Computed values

| Formula | Space group | System | Method | Remark | Result | experiment |
|---|---|---|---|---|---|---|
| GaAl<sub>5</sub>Sb<sub>6</sub> | Pm | neutral antimony vacancy (site 5 of 6), simulation box of 24 atoms | PBE+D3 | - | calculated gap between the highest occupied and lowest unoccupied levels 0.000 eV | - |
| ordered Ge<sub>0.25</sub>Si<sub>0.75</sub>O<sub>2</sub> | Cmmm | neutral oxygen vacancy (site 2 of 3), simulation box of 24 atoms | HSE06@PBE | - | calculated largest gap near E<sub>F</sub> 4.234 eV; calculated gap between the highest occupied and lowest unoccupied levels 4.234 eV | - |
| LiMgPtSn | F-43m | zinc atom occupying a magnesium lattice site, substituted fraction x = 1/8 | SevenNet-l3i5 (machine-learned potential) | - | energy of substitution 0.54 eV | - |
| Y<sub>3</sub>BiCl<sub>12</sub> | Im-3m | - | PBE | doubtful: it includes the strain energy of another functional's geometry | formation energy per atom -1.96 eV atom⁻¹ | - |
| NbC | - | thin (001)-oriented layer, thickness ≈ 9 Å | PW91 | - | work function φ 3.65 eV | - |
| BeF<sub>2</sub> | P6<sub>2</sub>22 | gold atom occupying a beryllium lattice site, substituted fraction x = 1/9 | r²SCAN | - | M<sub>tot</sub> per cell 1 Bohr magnetons; largest local magnetic moment (spin contribution) 0.624 Bohr magnetons | - |
| BiSbSe<sub>2</sub>Te | R-3m | two-dimensional crystal, 3 layers thick | PBE+D3(BJ) | - | E<sub>vac</sub> − E<sub>VBM</sub> 5.19 eV | - |
| rocksalt MnO(001) surface | - | thickness t = 13.0 Å | PBEsol | not the ground state | average distance from each atom to its closest neighbor 2.171 Å; extent of the slab's atomic coordinates along the surface normal 11.08 Å; shortest nearest-neighbor distance 2.171 Å | - |
| NaScAg<sub>2</sub>AsP | P321 | - | PET-MAD-S 1.6 (machine-learned potential) | - | formation energy per atom -0.64 eV atom⁻¹ | - |
| TaNbWS6 | Cm | - | PBE+D3(BJ) | - | atomic volume 18.1 Å³/atom | - |
| rocksalt ScAs | Fm-3m | - | PET-MAD-S 1.6 (machine-learned potential) | - | atomic volume 20.6 Å³/atom | volume = 20.39 Å³/atom (diffraction) |
| ZrTa2C3 | Immm | (010) surface, 6.8 Å film | PBE | - | E<sub>surf</sub> 1.49 J/m² | - |
| Mn<sub>2</sub>AlSb | P2<sub>1</sub> | - | PBE | - | atomic volume 15.2 Å³/atom | - |
| Sr<sub>2</sub>H<sub>3</sub>I(11-20) surface | P-3m1 | thickness t = 4.2 Å | LDA | doubtful: it includes the strain energy of another functional's geometry | E<sub>surf</sub> 0.51 J/m² | - |
| ordered In<sub>0.5</sub>Ga<sub>0.5</sub>P | P3m1 | - | PBEsol | - | atomic volume 22.7 Å³/atom | - |
| δ-AuSn | - | neutral tin vacancy, Au-rich environment, 32 atoms per supercell | revPBE | - | formation enthalpy 1.17 eV | - |
| LiRh<sub>2</sub>As(110) surface | Fm-3m | thickness t = 8.3 Å | LDA | doubtful: it includes the strain energy of another functional's geometry | E<sub>surf</sub> 1.40 J/m² | - |
| ordered Ge<sub>0.5</sub>Si<sub>2.5</sub>N<sub>4</sub> | I-4 | neutral germanium-on-silicon antisite defect (site 1 of 2), 28-atom simulation cell, with respect to the elemental phases | SevenNet-0+D3(BJ) (machine-learned potential) | - | formation enthalpy 2.43 eV | - |
| SnSi<sub>2</sub> | C2/m | neutral tin-on-silicon antisite defect (next to 3 Si and 1 Sn), simulation box of 36 atoms | HSE06 | doubtful: the step to a band edge, which was taken from another method's bands, may not hold here | calculated largest gap near E<sub>F</sub> 0.829 eV; calculated gap between the highest occupied and lowest unoccupied levels 0.829 eV | - |
| ordered Ga<sub>0.5</sub>Al<sub>1.5</sub>BAs<sub>3</sub> | Cm | neutral gallium self-interstitial, simulation box of 36 atoms | PBE | - | maximum atomic displacement in the host lattice 1.296 Å | - |
| Au<sub>9</sub>HgSn<sub>2</sub> | C2 | - | PBE | - | density of states within about 0.4 eV of the Fermi energy 0.299 states/eV per atom | - |
| ordered Mo<sub>0.5</sub>W<sub>0.5</sub>S<sub>2</sub> | - | two-dimensional crystal | r²SCAN | - | E<sub>vac</sub> − E<sub>VBM</sub> 6.01 eV | - |
| ordered NbAs<sub>0.5</sub>P<sub>0.5</sub>(010) surface | Imm2 | thickness t = 6.8 Å | PBE | doubtful: it includes the strain energy of another functional's geometry | E<sub>surf</sub> 2.38 J/m² | - |
| TiSnSe4 | P-3m1 | neutral Sn vacancy, 24-atom cell | PBE+D3(BJ) | - | density of states within about 0.4 eV of the Fermi energy 0.591 states/eV per atom | - |
| MoVS<sub>2</sub>Se<sub>2</sub> | P-6m2 | neutral hydrogen at an interstitial site, 24-atom simulation cell, with respect to the elemental phases | MACE-MPA-0 (machine-learned potential) | doubtful: it includes the strain energy of another functional's geometry | formation enthalpy 0.38 eV | - |
| 4H diamond (C) | P6<sub>3</sub>/mmc | (0001) slab, hydrogen-terminated film, 16.5 Å thick | HSEsol | - | electron affinity χ 0.80 eV | - |
| ordered LiMg<sub>0.75</sub>Cd<sub>0.25</sub> | R-3m | indium atom occupying a magnesium lattice site (8-fold site), substituted fraction x = 1/12 | LAK | - | density of states within about 0.4 eV of the Fermi energy 0.333 states/eV per atom | - |
| Hf<sub>2</sub>ZrMoC<sub>4</sub>(010) surface | C2/m | thickness t = 6.5 Å | PET-OMat-S (machine-learned potential) | - | E<sub>surf</sub> 2.75 J/m² | - |
| Cd<sub>2</sub>ZnS<sub>3</sub>(100) surface | C2 | thickness t = 18.0 Å | PBEsol | - | electron affinity χ 4.47 eV | - |
| Ge2AsP | Cm | sheet, 1 layer | PBE+D3(BJ) | - | electron affinity χ 3.84 eV | - |
| Al4P2AsSb | R3m | (11-20) surface, 8.1 Å film | r2SCAN+D3(BJ) | - | electron affinity χ 4.22 eV | - |
| Pt<sub>2</sub>Ga<sub>3</sub>(0001) surface | P-3m1 | thickness t = 10.4 Å | PBEsol | - | E<sub>surf</sub> 1.24 J/m² | - |